{"compound": "AlGa₇N₅As₃", "space_group": "P1, no. 1", "system": "P replacing N (site 3 of 5), 1 in 10", "method": "WC", "remark": "doubtful: it includes the strain energy of another functional's geometry", "substitution energy [eV]": 0.51}
{"compound": "Al₂Cs₂As₂O₉", "space_group": "P1̄, no. 2", "system": "P replacing As, 1 in 8", "method": "r2SCAN+D3(BJ)-ATM", "remark": "doubtful: the cell isn't fully relaxed", "substitution energy [eV]": -4.05}
{"compound": "GaAgSc₂", "space_group": "P4/mmm, no. 123", "method": "SOGGA", "N(E) within ~0.2 eV of EF [states/eV per atom]": 0.721, "mean Fermi velocity ⟨vF⟩ [10⁵ m/s]": 3.266}
{"compound": "GaAgFr₂F₆", "space_group": "Fm3̄m, no. 225", "system": "Cd replacing Ga, 1 in 4", "method": "HSE06", "theoretical widest band gap in the vicinity of the Fermi level [eV]": 3.684, "theoretical E_LUMO − E_HOMO [eV]": 0.000, "net spin magnetisation per cell [Bohr magnetons]": 1, "largest on-site spin moment [Bohr magnetons]": 0.211}
{"compound": "Ta8Al", "space_group": "C2/m", "method": "PBEsol", "remark": "doubtful: the k-mesh, or the interpolation on it, may be too coarse", "lattice parameter a [angstrom]": 10.41, "lattice constant b [angstrom]": 9.527}
{"compound": "Al2O3", "space_group": "Cm", "system": "neutral Al vacancy, 30-atom cell, O-rich", "method": "MACE-MPA-0 (machine-learned potential)", "defect formation enthalpy ΔHf [eV]": 4.57}
{"compound": "MgCdSSe", "space_group": "Pmn21", "system": "(100) surface, 6.2 Å film", "method": "BLYP", "electron affinity χ [eV]": 3.48}
{"compound": "Nb₂TaHf₃C₆", "space_group": "C2/m, no. 12", "system": "(010) slab, 9.6 Å film", "method": "r2SCAN", "mean distance to the closest neighbouring atom [angstrom]": 2.173, "z_max − z_min of the slab's atomic positions [angstrom]": 7.928, "smallest interatomic separation [angstrom]": 2.091}
{"compound": "VNb₃Ta₄", "space_group": "P4/mmm, no. 123", "system": "neutral vacancy on the Nb sublattice (14-fold site), 32-atom cell", "method": "v2-sregTM", "N(E) within ~0.4 eV of EF [states/eV per atom]": 1.391}
{"compound": "GaPtCa", "space_group": "P6̄m2, no. 187", "method": "r2SCAN", "atomic volume [Å³/atom]": 21.5, "observed": "GaPtCa (Pnma): volume = 20.14 Å³/atom (diffraction)"}
{"compound": "ordered RuCl₂.₅I₀.₅", "space_group": "Amm2, no. 38", "system": "neutral vacancy on the Ru sublattice, 32-atom cell, from the pure elements", "method": "BEEF-vdW", "remark": "doubtful: it includes the strain energy of another functional's geometry", "defect formation enthalpy ΔHf [eV]": 1.45}
{"compound": "Zn₆Mg₂SeSTe₆", "space_group": "Cm, no. 8", "method": "r2SCAN", "theoretical electronic band gap [eV]": 1.91}
{"compound": "AlSc₄As₃Se₃", "space_group": "Pmm2, no. 25", "method": "r2SCAN", "ρ [g/cm3]": 3.532, "mean distance to the closest neighbouring atom [angstrom]": 2.519, "lattice parameter a [angstrom]": 4.172, "lattice constant b [angstrom]": 12.48, "lattice parameter c [angstrom]": 6.036, "mean interatomic distance between aluminum and its 4 nearest neighbouring atoms [angstrom]": 2.490}
{"compound": "PbSn₅Se₈", "space_group": "C2/m, no. 12", "method": "rVV10", "mean interatomic distance between tin and its 6 nearest neighbouring atoms [angstrom]": 2.965, "mean interatomic distance between lead and its 6 nearest neighbouring atoms [angstrom]": 3.044}
{"compound": "AgLaSrSe₃", "space_group": "P2₁/m, no. 11", "system": "(010) slab, 8.5 Å film", "method": "PBEsol", "electron affinity χ [eV]": 3.33}
{"compound": "Bi₂Ca₄Sb", "space_group": "I4̄2d, no. 122", "system": "In replacing Bi, 1 in 8", "method": "LDA", "remark": "doubtful: it includes the strain energy of another functional's geometry", "substitution energy [eV]": 0.92}
{"compound": "Ti4C2SSe", "space_group": "P-6m2", "system": "(11-20) surface, 6.4 Å film", "method": "r2SCAN+D3(BJ)-ATM", "work function Φ [eV]": 3.99}
{"compound": "ZrYAs", "space_group": "P4/nmm, no. 129", "method": "HSE06", "theoretical electronic band gap [eV]": 0.00}
{"compound": "MoWNb₂Se₈", "space_group": "P3m1, no. 156", "system": "neutral vacancy on the Se sublattice (site 7 of 8), 36-atom cell, from the pure elements", "method": "rMS-RPBEl", "remark": "doubtful: it includes the strain energy of another functional's geometry", "defect formation enthalpy ΔHf [eV]": 1.98}
{"compound": "Ti2TaMoCo12", "space_group": "Fmm2", "method": "r2SCAN", "remark": "doubtful", "heat of formation [eV atom⁻¹]": -0.07}
{"compound": "AuSnBi", "space_group": "P3m1", "system": "(11-20) surface, 6.3 Å film", "method": "PET-OMat-S (machine-learned potential)", "surface energy σ [J/m²]": 0.42}
{"compound": "TlRuTeO₆", "space_group": "P312, no. 149", "system": "(112̄0) slab, 10.5 Å film", "method": "PBEsol", "surface energy σ [J/m²]": 0.48}
{"compound": "Ga₂V₃", "space_group": "P4/mbm, no. 127", "method": "BEEF-vdW", "theoretical electronic band gap [eV]": 0.00}
{"compound": "Pd₄Se", "space_group": "P4̄2₁c, no. 114", "method": "HSE06", "remark": "doubtful: it includes the strain energy of another functional's geometry", "heat of formation [eV atom⁻¹]": -0.34}
{"compound": "rocksalt SnTe", "system": "S replacing Te, 1 in 16", "method": "PET-OMAD-S (machine-learned potential)", "substitution energy [eV]": -0.07}
{"compound": "Nb2IrPd", "space_group": "P4/mmm", "system": "(110) surface, 6.0 Å film", "method": "r2SCAN", "mean distance to the closest neighbouring atom [angstrom]": 2.702, "z_max − z_min of the slab's atomic positions [angstrom]": 4.077, "smallest interatomic separation [angstrom]": 2.649}
{"compound": "Pd₃Mg₄", "space_group": "R3̄, no. 148", "system": "neutral Pd antisite on the Mg site (next to 7 Mg and 7 Pd), 28-atom cell", "method": "HSE06", "N(E) within ~0.4 eV of EF [states/eV per atom]": 0.330}
{"compound": "GaB₃N₃P", "space_group": "P3m1, no. 156", "system": "(112̄0) slab, 5.8 Å film", "method": "PBEsol", "electron affinity χ [eV]": 3.99}
{"compound": "L12 Co₃Ti", "space_group": "Pm3̄m, no. 221", "system": "(311) slab, 5.3 Å film", "method": "r2SCAN+rVV10", "remark": "doubtful", "N(E) within ~0.2 eV of EF [states/eV per atom]": 0.714, "degree of spin polarisation around EF [%]": -45.31, "largest on-site spin moment [Bohr magnetons]": 1.881}
{"compound": "Ga₃PdSc₄", "space_group": "P4/mmm, no. 123", "system": "(110) slab, 11.7 Å film", "method": "r2SCAN+SOC", "work function Φ [eV]": 3.90}
{"compound": "MoPt2Si3", "space_group": "Pmc21", "system": "neutral Pt-on-Si antisite (next to 4 Mo and 2 Pt), 24-atom cell, from the pure elements", "method": "PET-OMAD-S (machine-learned potential)", "defect formation enthalpy ΔHf [eV]": 2.56}
{"compound": "Mo₂NbHf₃N₆", "space_group": "R3, no. 146", "system": "neutral vacancy on the N sublattice (site 1 of 2), 48-atom cell, from the pure elements", "method": "PET-MAD-S 1.6 (machine-learned potential)", "defect formation enthalpy ΔHf [eV]": 3.73}